{"formula": "BiSbTe3", "sg": "R3m", "xc": "rev-vdW-DF2", "shear modulus (Hill average) [GPa]": 21.53, "Young's modulus (Hill average) [GPa]": 53.48, "elastic constant C11 [GPa]": 71.94, "elastic constant C12 [GPa]": 17.83, "elastic constant C13 [GPa]": 24.00, "elastic constant C33 [GPa]": 42.26}
{"formula": "Hf3Ge2", "sg": "P4/mbm", "case": "-3% biaxial strain in the (110) plane", "xc": "CHGNet 0.3.0 (machine-learned potential)", "energy relative to the unstrained cell [meV/atom]": 14.26, "mean in-plane stress, positive in tension [GPa]": -4.099}
{"formula": "Hg2CdMgS4", "sg": "Pmm2", "xc": "HSE06@PBE", "calculated band gap [eV]": 1.61}
{"formula": "VAlTe4", "case": "two-dimensional (2D) nanosheet, under an in-plane biaxial strain of +1.6%", "xc": "HSE06", "net moment [μB/atom]": 0.15}
{"formula": "Na6Se5O", "sg": "P31m", "case": "fixed Na6S5O cell", "xc": "PBEsol", "mean distance to the nearest neighbour [Å]": 2.439, "mean distance from the Se site to its first shell of neighbours [Å]": 2.428}
{"formula": "RuSe2", "sg": "Pnnm", "xc": "PBEsol", "lattice constant a [Å]": 4.845, "lattice constant b [Å]": 5.938, "lattice constant c [Å]": 3.748, "density [g/cm³]": 7.978, "mean distance to the nearest neighbour [Å]": 2.440, "shortest distance from Ru to its first shell of neighbours [Å]": 2.440, "expt.": "RuSe2 (pyrite, Pa-3): density = 8.25 g/cm³"}
{"formula": "ordered W0.5Mo0.5Se2", "case": "two-dimensional (2D) nanosheet, +2.4% uniaxial strain along the shortest lattice vector", "xc": "PBEsol", "ionization energy [eV]": 5.29}
{"formula": "MoWS3Se", "case": "two-dimensional (2D) nanosheet", "xc": "HSE06", "calculated band gap [eV]": 2.15}
{"formula": "Si3Ge3N8", "sg": "C2", "xc": "PET-MAD-S 1.6 (machine-learned potential)", "volume [Å³/atom]": 10.3}
{"formula": "K2Sn2AsSb", "sg": "P3m1", "xc": "PBE", "volume [Å³/atom]": 35.3}
{"formula": "GaAlO3", "sg": "Cm", "case": "+1.6% biaxial strain in the (001) plane", "xc": "GLLB-SC", "calculated band gap [eV]": 5.37, "expt.": "GaAlO3 (alloy, R-3c): band gap = 6.45 eV (film, XPS energy-loss onset)"}
{"formula": "cubic strontium titanate", "sg": "Pm-3m", "case": "-1% [001] uniaxial strain", "xc": "PBEsol", "lowest optical phonon at the zone centre (negative if imaginary) [cm⁻¹]": -95.80, "mean electronic relative permittivity": 6.368, "expt.": "unstrained SrTiO3 (cubic perovskite, Pm-3m): electronic permittivity = 5.1 (single crystal, ellipsometry)"}
{"formula": "palladium ditelluride (PdTe2)", "sg": "P-3m1", "xc": "PBE", "volume [Å³/atom]": 26.0, "expt.": "volume = 23.90 Å³/atom (113 K, diffraction)"}
{"formula": "InGa3TeSe3", "sg": "P3m1", "case": "at 6 GPa", "xc": "r²SCAN+D4", "remark": "without LO-TO splitting", "top optical phonon [cm-1]": 323}
{"formula": "PdTi2TaSi4", "sg": "Pmmm", "case": "P = 10 GPa", "xc": "PBEsol", "volume [Å³/atom]": 13.6}
{"formula": "WNbTaC3", "sg": "P-62c", "xc": "PET-OMat-S (machine-learned potential)", "volume [Å³/atom]": 11.9}
{"formula": "β-yttrium disilicate", "case": "(100) biaxial strain, ε = -1%", "xc": "PBE", "calculated smallest direct gap [eV]": 4.920}
{"formula": "silica (SiO2)", "sg": "Ima2", "case": "(001) biaxial strain, ε = +1%", "xc": "PBE+D3", "energy relative to the unstrained cell [meV/atom]": 0.992, "mean in-plane stress, positive in tension [GPa]": 1.223}
{"formula": "ZrHf2O6", "sg": "C222", "case": "on the lattice of GeHf2O6", "xc": "PBEsol", "remark": "without LO-TO splitting", "top optical phonon [cm-1]": 1041}
{"formula": "WSeTe", "sg": "Cm", "case": "(001) biaxial strain, ε = +1.6%", "xc": "optB88-vdW", "mean electron mass [m_e]": 0.54}
{"formula": "ordered HgSe0.4Te0.6", "sg": "I-4m2", "xc": "LDA", "remark": "without LO-TO splitting", "top optical phonon [cm-1]": 162}
{"formula": "Zn2NaKF6", "sg": "Fm-3m", "case": "P = 9 GPa", "xc": "PBE", "volume [Å³/atom]": 12.4}
{"formula": "Co", "sg": "Fm-3m", "case": "spins alternating (111) planes", "xc": "PBE", "net moment [μB/atom]": 0.00, "expt.": "Co (fcc, Fm-3m): saturation moment per atom = 1.7 μB (bulk phase value)"}
{"formula": "AuTh2", "sg": "I4/mcm", "xc": "LDA", "density of states within about 0.2 eV of the Fermi level [states/eV per atom]": 1.296}
{"formula": "Si7C", "sg": "P-43m", "xc": "PET-MAD-S 1.6 (machine-learned potential)", "bulk modulus [GPa]": 106}
{"formula": "Ga2In4P3Sb3", "sg": "P3m1", "xc": "PET-OMAD-S (machine-learned potential)", "shear modulus (Hill average) [GPa]": 24.95, "Young's modulus (Hill average) [GPa]": 64.65, "elastic constant C11 [GPa]": 90.31, "elastic constant C12 [GPa]": 35.88, "elastic constant C13 [GPa]": 30.01, "elastic constant C33 [GPa]": 102.3}
{"formula": "ZnCdMgTe3", "sg": "P3m1", "xc": "PBEsol", "energy of formation [eV/atom]": -0.51}
{"formula": "WHfO4", "sg": "Pmn2_1", "xc": "PET-OMat-S (machine-learned potential)", "remark": "doubtful: it relaxed to a cell whose proportions differ from the given one's by over 8%; without LO-TO splitting", "top optical phonon [cm-1]": 762}
{"formula": "Hg4Zn2S3Te3", "sg": "P3m1", "xc": "PBEsol", "volume [Å³/atom]": 27.7}
{"formula": "fcc iridium", "sg": "Fm-3m", "case": "P = 4 GPa", "xc": "r²SCAN", "density of states within about 0.2 eV of the Fermi level [states/eV per atom]": 0.867, "mean Fermi velocity [10⁵ m/s]": 8.294, "melting point [K]": 2508, "expt.": "Ir (Fm-3m) at ambient pressure: melting point = 2440 °C"}
{"formula": "wurtzite Si0.5Ge0.5", "sg": "P6_3mc", "xc": "LDA", "volume [Å³/atom]": 20.8}
{"formula": "AlInS3", "sg": "P6_3/mmc", "xc": "PBE+D3(BJ)", "energy of formation [eV/atom]": -0.88}